PBE+D3(BJ) run on SiZr2GeO8 in Pmm2, at 0.5 GPa finished: volume = 10.6 Å³ per atom
PET-MAD-S 1.6 (machine-learned potential) run on orthorhombic Si3Ge2Sn in #44, -0.8% [100] uniaxial strain finished: volume = 23.1 Å³ per atom
DFT-PBEsol run on Sc3AlO6 in R3 finished: volume = 10.7 Å³ per atom
DFT-PBEsol run on orthorhombic KScPb2O6 in #38 finished: volume = 15.3 Å³ per atom
DFT-PBE run on hcp Mg in #194 finished: volume = 22.8 Å³ per atom [experiment: volume = 23.24 Å³/atom (diffraction)]
PBE+D3(BJ) run on Zr2WMoS8 in P3m1, +0.75% uniaxial strain along [1-100] finished: volume = 19.4 Å³ per atom
DFT-PBE run on rhombohedral FePt2Ni4 in #166 finished: volume = 12.8 Å³ per atom
MACE-MPA-0 (machine-learned potential) run on A15 Mo3Sn in Pm-3n finished: volume = 16.6 Å³ per atom
vdW-DF run on trigonal LiCaAlF6 in #149 finished: volume = 12.5 Å³ per atom [experiment: LiCaAlF6 (P-31c): volume = 11.57 Å³/atom (diffraction)]
DFT-r2SCAN run on MgCd2HgSe4 in Cm finished: volume = 28.4 Å³ per atom
DFT-r2SCAN run on Ga3AsSb2 in P3m1, +3% biaxial strain in the (0001) plane finished: volume = 28.1 Å³ per atom
DFT-PBEsol run on tetragonal NbTiO4 in #123 finished: volume = 9.6 Å³ per atom
PET-OMAD-S (machine-learned potential) run on Zr3Si3Sb8 in P-6 finished: volume = 23.3 Å³ per atom
DFT-PBE run on tetragonal YTaO4 in #115 finished: volume = 11.6 Å³ per atom [experiment: YTaO4 (P2/c): volume = 12.21 Å³/atom (diffraction)]
LAK run on rutile HfO2 in #136 finished: volume = 12.6 Å³ per atom [experiment: HfO2 (P21/c): volume = 11.53 Å³/atom (diffraction)]
DFT-PBE run on tetragonal YCo9Si2 in #141 finished: volume = 12.2 Å³ per atom
DFT-PBEsol run on cubic Sr2CrReO6 in #225 (remark: doubtful) finished: volume = 11.7 Å³ per atom
DFT-PBEsol run on orthorhombic Mg3SSeTe in #44 finished: volume = 27.0 Å³ per atom
DFT-PBEsol run on BaSrNBr in R3m, +1.2% uniaxial strain along [0001] finished: volume = 26.3 Å³ per atom
DFT-PBE run on tetragonal BaCoFeAs2 in #119 finished: volume = 19.8 Å³ per atom
DFT-r2SCAN run on trigonal Ga2AlAs3 in #156 finished: volume = 22.8 Å³ per atom
DFT-PBEsol run on Au2In2SnSb in P-4m2 finished: volume = 24.4 Å³ per atom
DFT-r2SCAN run on In2TeSe in P4/mmm, at 3 GPa finished: volume = 24.7 Å³ per atom
DFT-PBEsol run on tetragonal CoFe3 in #123, +0.75% equibiaxial strain in (001) finished: volume = 11.1 Å³ per atom